First-principles data

HfZrTi2Si4 (Pm), -1.5% [010] uniaxial strain by DFT (PBEsol) → lattice constant a 5.130 Å, lattice constant b 3.641 Å, lattice constant c 6.751 Å, density 6.292 g/cm³, mean distance to the nearest neighbour 2.511 Å, shortest distance from Si to its first shell of neighbours 2.401 Å
MnFeTe2 (P-3m1), -0.5% [0001] uniaxial strain by CHGNet 0.3.0 (machine-learned potential) → energy relative to the unstrained cell 0.072 meV/atom, uniaxial stress, positive in tension -0.251 GPa
CoPdNiSi6 (Imm2), +1.6% [010] uniaxial strain by MACE-MPA-0 (machine-learned potential) → energy relative to the unstrained cell 0.885 meV/atom, uniaxial stress, positive in tension 1.265 GPa
Pt (Fm-3m) by revPBE → elastic constant C44 58.97 GPa [experiment: C44 = 76.5 GPa (fcc)]
CoCu5 (P4/mmm) by DFT (PBEsol) → volume 11.1 Å³/atom
WMoN2 (P-3m1), using the TaMoN2 cell parameters by DFT (PBE) → density of states within about 0.2 eV of the Fermi level 0.468 states/eV per atom
MnNiP (P-62m), under biaxial strain of +2.4% in the (10-10) plane by DFT-LDA → density of states within about 0.2 eV of the Fermi level 0.639 states/eV per atom, spin polarisation near the Fermi level -55.18 %, largest spin moment on one atom 2.185 μB
In6AlP4As3 (R3m) by DFT (PBEsol) → volume 25.8 Å³/atom
Zn2STe (P3m1) by DFT-LDA → lowest optical phonon at the zone centre (negative if imaginary) 49.66 cm⁻¹
MnP-type FeAs (Pnma), +1.6% biaxial strain in the (001) plane by DFT (PBEsol) → longest distance from As to its first shell of neighbours 2.452 Å, strain normal to the (001) plane -1.252 %
tetragonal γ-LiAlO2, under biaxial strain of -0.8% in the (001) plane by DFT (PBEsol) → strain normal to the (001) plane 0.684 %
SiGe (P3m1) by PBEsol0 → calculated smallest direct gap 1.679 eV
LiGaS2 (R3m) by PBEsol+D3 → hole mass (harmonic mean over directions) 0.570 m_e
TiO2-B by GFN1-xTB (tight binding) (remark: doubtful) → electron effective mass 2.44 m_e [experiment: TiO2 (anatase, I41/amd): electron mass = 1 m_e (single crystal)]
TiSiO4 (Cmmm) by r2SCAN+rVV10 → hole mass (harmonic mean over directions) 1.772 m_e
WTe2, two-dimensional (2D) nanosheet, under an in-plane biaxial strain of +1% by DFT (PBEsol) → work function 4.50 eV
O3-NaCrO2 (R-3m) by DFT (PBEsol) (remark: not the ground state) → density 4.375 g/cm³, mean distance to the nearest neighbour 2.093 Å, lattice constant a 2.986 Å, lattice constant c 15.78 Å, mean distance from the O site to its 3 nearest neighbours 2.007 Å [experiment: a = 2.975, c = 15.968 Å]
NiFe (C2/m), +1.5% equibiaxial strain in (100), other strain components zero by DFT (PBEsol) → magnetic moment 1.66 μB/atom [experiment: unstrained NiFe (alloy, Fm-3m): saturation moment per atom = 1.64 μB (magnetic induction)]
NiRu2 (P-3m1) by DFT (PBE) → density of states within about 0.2 eV of the Fermi level 1.390 states/eV per atom
WMo3Te8 (Pmm2), under biaxial strain of +2% in the (010) plane by rVV10 → longest distance from Mo to its first shell of neighbours 2.784 Å, strain normal to the (010) plane -1.099 %
GeTa3C3Sn (R3m) by DFT (PBEsol) → density 9.973 g/cm³, mean distance to the nearest neighbour 2.133 Å, lattice constant a 3.344 Å, lattice constant c 39.72 Å, mean distance from the Ta site to its first shell of neighbours 2.057 Å
TiTa (R-3m) by r2SCAN meta-GGA → density of states at the Fermi level 1.374 states/eV per atom, mean Fermi velocity 4.386 10⁵ m/s, energy relative to the P3m1 structure -19.08 meV/atom
GeSb2Se2Te2, two-dimensional (2D) nanosheet, uniaxial strain of +2% in the sheet plane, transverse to the shortest primitive vector by rVV10 (remark: doubtful) → ionization potential 4.57 eV
GaAl2As3 (P3m1) by HSE06@PBE → calculated smallest direct gap 1.894 eV
LiAuF6 (R-3), under biaxial strain of +0.8% in the (0001) plane by SevenNet-0 (machine-learned potential) → lowest optical phonon at the zone centre (negative if imaginary) 86.85 cm⁻¹
Hf4MoN5 (R-3m) by MACE-MPA-0 (machine-learned potential) → formation energy -1.50 eV/atom
Co3Fe (Pm-3m) by PW91 → density of states within about 0.2 eV of the Fermi level 1.025 states/eV per atom, mean Fermi velocity 3.105 10⁵ m/s, spin polarisation near the Fermi level -65.33 %, largest spin moment on one atom 2.622 μB
SnSe2, two-dimensional (2D) nanosheet, under an in-plane biaxial strain of +1.2% by revPBE (remark: without LO-TO splitting) → highest zone-center phonon 240 cm-1
auricupride (Cu3Au) by PET-OMAD-S (machine-learned potential) → volume 12.8 Å³/atom [experiment: volume = 13.08 Å³/atom (diffraction)]
wurtzite SnC (P63mc) by DFT-LDA (remark: doubtful: it includes the strain energy of another functional's geometry) → formation energy 0.79 eV/atom
Na3LiS4 (P3m1), under biaxial strain of -2% in the (0001) plane by DFT (PBEsol) → volume 19.7 Å³/atom
BiSb3SeTe5 (Imm2), under biaxial strain of +0.75% in the (001) plane by PET-OMAD-S (machine-learned potential) → energy relative to the unstrained cell 0.792 meV/atom, mean in-plane stress, positive in tension 0.550 GPa